DFT results

| Formula | Space group | System | Functional | Remark | Result | expt. |
|---|---|---|---|---|---|---|
| Cd2SiS4 | I-42m | - | r²SCAN+rVV10 | - | r2SCAN-BTE phonon thermal conductivity at 300 K, maximised over all directions 4.80 W/m-K | - |
| Mg3ZnTe4 | I-42m | temperature: 300 | r²SCAN+rVV10 | - | r2SCAN-BTE phonon thermal conductivity at 300 K, maximised over all directions 11.08 W/m-K; isotropic average of the lattice thermal conductivity tensor at 300 K without isotopic disorder (phonon Boltzmann equation, r2SCAN meta-GGA) 11.37 W/m-K; four-phonon contribution to the total scattering rate of heat-carrying phonons at 300 K (BTE, r2SCAN) 18.7 %; r2SCAN BTE mean free path Λ50 at 50% thermal conductivity accumulation at 300 K 224.9 nm; κL along a at 300 K (BTE, r2SCAN) 11.08 W/m-K; lattice thermal conductivity along the b axis at 300 K (BTE, r2SCAN) 11.08 W/m-K | - |
| SnGa4Sb2Te | I-42m | - | r²SCAN+rVV10 | - | r2SCAN-BTE phonon thermal conductivity at 300 K, maximised over all directions 14.77 W/m-K | - |
| MgCd4O5 | I-4 | - | r²SCAN+rVV10 | - | r2SCAN-BTE phonon thermal conductivity at 300 K, maximised over all directions 7.06 W/m-K | - |
| orthorhombic zinc germanium nitride | Pna21 | - | r²SCAN+rVV10 | - | r2SCAN-BTE phonon thermal conductivity at 300 K, maximised over all directions 69.21 W/m-K | - |
| Mg2MnF6 | P42/mnm | temperature: 300 | DFT-r2SCAN | without scattering by spins | r2SCAN-BTE phonon thermal conductivity at 300 K, maximised over all directions 9.90 W/m-K; isotropic average of the lattice thermal conductivity tensor at 300 K without isotopic disorder (phonon Boltzmann equation, r2SCAN meta-GGA) 8.87 W/m-K; κL along a at 300 K (BTE, r2SCAN) 8.24 W/m-K; lattice thermal conductivity along the b axis at 300 K (BTE, r2SCAN) 8.24 W/m-K; lattice contribution to the c-axis thermal conductivity at 300 K from Boltzmann transport theory at the r2SCAN level 9.90 W/m-K | - |
| Mg2CdO3 (magnesium cadmium oxide) | P-3m1 | - | r²SCAN+rVV10 | - | r2SCAN-BTE phonon thermal conductivity at 300 K, maximised over all directions 12.65 W/m-K | - |
| Cu2Al2TeSe3 | C2 | - | r²SCAN+rVV10 | - | r2SCAN-BTE phonon thermal conductivity at 300 K, maximised over all directions 6.60 W/m-K | - |
| ordered Ge0.125Si0.875 | P-43m | - | DFT-r2SCAN | - | r2SCAN-BTE phonon thermal conductivity at 300 K, maximised over all directions 68.61 W/m-K; relative increase in r²SCAN κ_lat at T = 300 K on removing phonon-isotope scattering 11.41 % | - |
| GaCdSbTe | R3m | - | DFT-r2SCAN | - | r2SCAN-BTE phonon thermal conductivity at 300 K, maximised over all directions 7.90 W/m-K | - |
| CuZn2AlSe4 (copper zinc aluminum selenide) | I-42m | - | DFT-r2SCAN | - | r2SCAN-BTE phonon thermal conductivity at 300 K, maximised over all directions 8.60 W/m-K | - |
| Sn5Te6 | C2/m | temperature: 300 | DFT-r2SCAN | without scattering by electrons; metallic, and in good metals electrons carry most of the heat; the lattice part leaves out scattering by electrons, so may be too high | r2SCAN-BTE phonon thermal conductivity at 300 K, maximised over all directions 1.39 W/m-K; isotropic average of the lattice thermal conductivity tensor at 300 K without isotopic disorder (phonon Boltzmann equation, r2SCAN meta-GGA) 1.13 W/m-K; κL along a at 300 K (BTE, r2SCAN) 1.19 W/m-K; lattice thermal conductivity along the b axis at 300 K (BTE, r2SCAN) 1.05 W/m-K; lattice contribution to the c-axis thermal conductivity at 300 K from Boltzmann transport theory at the r2SCAN level 1.28 W/m-K | - |
| ordered Mg0.8Hg0.2S | Cmc21 | temperature: 300 | DFT-r2SCAN | - | r2SCAN-BTE phonon thermal conductivity at 300 K, maximised over all directions 5.19 W/m-K; isotropic average of the lattice thermal conductivity tensor at 300 K without isotopic disorder (phonon Boltzmann equation, r2SCAN meta-GGA) 3.71 W/m-K; four-phonon contribution to the total scattering rate of heat-carrying phonons at 300 K (BTE, r2SCAN) 18.4 %; r2SCAN BTE mean free path Λ50 at 50% thermal conductivity accumulation at 300 K 14.5 nm; κL along a at 300 K (BTE, r2SCAN) 2.38 W/m-K; lattice thermal conductivity along the b axis at 300 K (BTE, r2SCAN) 3.28 W/m-K | - |
| iron diboride (FeB2) | Pnma | - | DFT-r2SCAN | - | r2SCAN-BTE phonon thermal conductivity at 300 K, maximised over all directions 56.94 W/m-K | - |
| Al2Ca4Si2O11 | C2 | - | DFT-r2SCAN | - | r2SCAN-BTE phonon thermal conductivity at 300 K, maximised over all directions 3.83 W/m-K | - |
| Al2Cu2Te3S | C2 | - | DFT-r2SCAN | - | r2SCAN-BTE phonon thermal conductivity at 300 K, maximised over all directions 7.66 W/m-K; relative increase in r²SCAN κ_lat at T = 300 K on removing phonon-isotope scattering 1.42 % | - |
| SrY2O4 | Pnma | temperature: 300 | DFT-r2SCAN | - | r2SCAN-BTE phonon thermal conductivity at 300 K, maximised over all directions 7.12 W/m-K; isotropic average of the lattice thermal conductivity tensor at 300 K without isotopic disorder (phonon Boltzmann equation, r2SCAN meta-GGA) 4.42 W/m-K; proportion of the scattering of heat-conducting phonons due to four-phonon processes at 300 K with the r²SCAN meta-GGA 11.06 %; r2SCAN BTE mean free path Λ50 at 50% thermal conductivity accumulation at 300 K 19.6 nm; κL along a at 300 K (BTE, r2SCAN) 3.22 W/m-K; lattice thermal conductivity along the b axis at 300 K (BTE, r2SCAN) 7.12 W/m-K | thermal conductivity 7.6 W/(m K) (polycrystal, 99% dense, 300 K, laser flash with DSC heat capacity) |
| B2AsP | I-42d | - | DFT-r2SCAN | - | r2SCAN-BTE phonon thermal conductivity at 300 K, maximised over all directions 263.23 W/m-K | - |
| PdTeCl2 | P-1 | - | r²SCAN+rVV10 | - | r2SCAN-BTE phonon thermal conductivity at 300 K, maximised over all directions 3.74 W/m-K | - |
| Y2SiTe | I41/amd | temperature: 300, grain: 20 | r²SCAN+rVV10 | without scattering by electrons; metallic, and in good metals electrons carry most of the heat; the lattice part leaves out scattering by electrons, so may be too high | r2SCAN-BTE phonon thermal conductivity at 300 K, maximised over all directions 14.77 W/m-K; isotropic average of the lattice thermal conductivity tensor at 300 K without isotopic disorder (phonon Boltzmann equation, r2SCAN meta-GGA) 13.68 W/m-K; κL along a at 300 K (BTE, r2SCAN) 14.77 W/m-K; lattice thermal conductivity along the b axis at 300 K (BTE, r2SCAN) 14.77 W/m-K; lattice contribution to the c-axis thermal conductivity at 300 K from Boltzmann transport theory at the r2SCAN level 10.34 W/m-K | - |
| BeCdSn2P4 (beryllium cadmium tin phosphide) | I-4 | - | DFT-r2SCAN | - | r2SCAN-BTE phonon thermal conductivity at 300 K, maximised over all directions 18.55 W/m-K | - |
| MgSrLiSiN3 | C2/m | - | DFT-r2SCAN | - | r2SCAN-BTE phonon thermal conductivity at 300 K, maximised over all directions 8.33 W/m-K | - |
| CdZn2O3 (cadmium zinc oxide) | Cc | - | DFT-r2SCAN | - | r2SCAN-BTE phonon thermal conductivity at 300 K, maximised over all directions 11.01 W/m-K | - |
| ZnLi2SiS4 | I-4 | - | r²SCAN+rVV10 | - | r2SCAN-BTE phonon thermal conductivity at 300 K, maximised over all directions 10.94 W/m-K | - |